Simulation summary

| Compound | Space group | experimental value | Functional | Bulk modulus [GPa] |
|---|---|---|---|---|
| Al3As2P | Cmc21 | - | PBE | 72 |
| MnFePBr | Pmm2 | - | rVV10 | 43 |
| Ta3NbC4 | Pm-3m | - | PBEsol | 340 |
| PtCdPb | P4/nmm | - | SevenNet-l3i5 (machine-learned potential) | 72 |
| Pd6SiGe2 | P3 | - | MACE-MPA-0 (machine-learned potential) | 147 |
| Ta3SiGe5 | C2 | - | MACE-MPA-0 (machine-learned potential) | 194 |
| Mg12CdAgIn2 | I4/mmm | - | MACE-MPA-0 (machine-learned potential) | 39 |
| SnPbGe6Te8 | Cm | - | PET-OMat-S (machine-learned potential) | 31 |
| Al2InF9 | P-3m1 | - | PET-MAD-S 1.6 (machine-learned potential) | 118 |
| SnSi2Ge3 | P3m1 | - | PBEsol | 69 |
| NbVN2 | Pmm2 | - | MACE-MPA-0 (machine-learned potential) | 307 |
| Na3Sc3Ag6As4P2 | P321 | - | PET-MAD-S 1.6 (machine-learned potential) | 62 |
| Mg2SnBr6 | C2/m | - | PET-OMat-S+D3(BJ) (machine-learned potential) | 17 |
| Mg2Cd2Zn2S5O | Cm | - | SevenNet-l3i5 (machine-learned potential) | 61 |
| CdMnS2 | Pmn21 | - | PBE | 56 |
| ordered Sc0.5Ga0.5N | P3m1 | - | MACE-MPA-0 (machine-learned potential) | 105 |
| ordered Bi2Te0.5Se0.5 | P-3m1 | - | PET-OMat-S (machine-learned potential) | 40 |
| cubic perovskite CaTiO3 | - | CaTiO3 (Pnma): bulk modulus = 175 GPa (ultrasonic interferometry) | LDA | 208 |
| Zn2SiGeP4 | I-4 | - | PET-OMat-S (machine-learned potential) | 78 |
| In3Al2GaN6 | Cm | - | PBEsol | 159 |
| V2RuFe | P4/mmm | - | SevenNet-l3i5 (machine-learned potential) | 274 |
| cubic Rb2PtI6 | - | - | r²SCAN | 12 |
| ordered In0.5Al1.5O3 | R3 | - | PBE | 200 |
| TiNbCN | P4/mmm | - | PET-OMat-S (machine-learned potential) | 274 |